Computed values

monoclinic Ga2PAs (Cm), +1% biaxial strain in the (010) plane by DFT (LDA) => elastic strain energy 2.355 meV/atom, ⟨σ_∥⟩ (tension positive) 1.742 GPa
trigonal W2CrSe4Te2 (P3m1), at 4 GPa by PBEsol+DMFT => largest lasting magnetic moment of any d shell in the paramagnetic regime 0.171 Bohr magnetons, largest instantaneous d-shell magnetic moment 2.093 Bohr magnetons
Cd6Hg2Se5Te3 (P3m1) by PET-OMAD-S (machine-learned potential) => C44 11.35 GPa, Poisson's ratio (Hill) 0.366, aggregate compressional wave velocity V_P 3.184 km/s, speed of sound (shear waves, polycrystal) 1.463 km/s, Debye temperature from elastic constants 157.1 K
orthorhombic Mg4La2PtCd (Amm2) by DFT-PBEsol => bulk elastic modulus 53 GPa
monoclinic In3Al2GaN5As (Cm), -0.5% uniaxial strain along [010] by MVS => near-Fermi-level density of states (DOS, window half-width ≈ 0.4 eV) 0.068 states/eV per atom
tetragonal Y2NiO4 (I4/mmm), on the lattice of La2NiO4 by DFT-HSE06 => nearest-neighbor distance averaged over all atoms 2.097 Å, average Y-site bond length (9 nearest neighbors) 2.641 Å
GeCl2F2 (Fdd2) by r2SCAN+D3(BJ) => atomic volume 23.2 A^3/atom
Hf2Mn3Ru (R-3m) by PET-OMat-S (machine-learned potential) => bulk elastic modulus 156 GPa
monoclinic Ge3Si4C3 (Cm), +1.5% biaxial strain in the (100) plane by DFT-HSE06 => calculated energy band gap 0.00 eV
hexagonal Laves phase Mn2Co3Ge, -0.5% biaxial strain in the (11-20) plane by r2SCAN+rVV10 => net spin moment 2.14 μB per atom
Pb6S5Se (C2/m) by SevenNet-l3i5 (machine-learned potential) => atomic volume 27.6 A^3/atom
hexagonal Zr3Hf3GeSi2 (P-62m) by LAK (remark: doubtful: it includes the strain energy of another functional's geometry) => formation energy from the elements -0.70 eV/atom
tetragonal Co4Pd (I4/mmm) by DFT-PBEsol => net spin moment 1.43 μB per atom
SrSn3Ti4O12 (Amm2), -1.5% uniaxial strain along [010] by DFT-PBEsol => atomic volume 13.0 A^3/atom
tetragonal Ta8SeS3 (I4mm), at 3 GPa by r2SCAN+D3(BJ) => unit-cell edge length a 4.677 Å, cell parameter along the c axis 18.45 Å, theoretical density 13.35 g cm⁻³, nearest-neighbor distance averaged over all atoms 2.588 Å, shortest bond length from Se to its first coordination sphere 2.624 Å, longest Se–neighbour distance in the first coordination sphere 3.313 Å
Ti3Ru2Tl3 (P-62m) by DFT-r2SCAN => near-Fermi-level density of states (DOS, window half-width ≈ 0.2 eV) 0.735 states/eV per atom
hexagonal YZr3N4 (P63/mmc) by DFT-PBEsol => C33 431.8 GPa, C44 164.0 GPa, Poisson's ratio (Hill) 0.238, aggregate compressional wave velocity V_P 7.919 km/s, speed of sound (shear waves, polycrystal) 4.644 km/s, Debye temperature from elastic constants 664.0 K
orthorhombic HfTa2Cu3Zn6 (Cmm2) by PET-OMat-S (machine-learned potential) => bulk elastic modulus 114 GPa
anatase TiO2 by r2SCAN+D3(BJ) => atomic volume 11.4 A^3/atom [observed: volume = 11.37 Å³/atom (298 K, diffraction)]
Mo2O3 (R-3c), +2% uniaxial strain along [11-20] by PET-MAD-S 1.6 (machine-learned potential) => elastic strain energy 3.121 meV/atom, uniaxial stress (tension positive) 4.666 GPa
monoclinic HfTa2SnSe8 (P2/m) by DFT-PBEsol => near-Fermi-level density of states (DOS, window half-width ≈ 0.4 eV) 0.255 states/eV per atom
orthorhombic InSc3N4 (Imm2), on the lattice of GaSc3N4 by DFT-r2SCAN => effective mass of electrons 0.61 mₑ
monoclinic Sc2Cu6Ge (C2/m), at 9 GPa by DFT (LDA) => calculated energy band gap 0.00 eV
tetragonal LuMn2Sn2 (I4/mmm) by PET-OMat-S (machine-learned potential) (remark: not the ground state) => lowest Γ-point phonon frequency excluding acoustic modes (imaginary reported as negative) 58.35 1/cm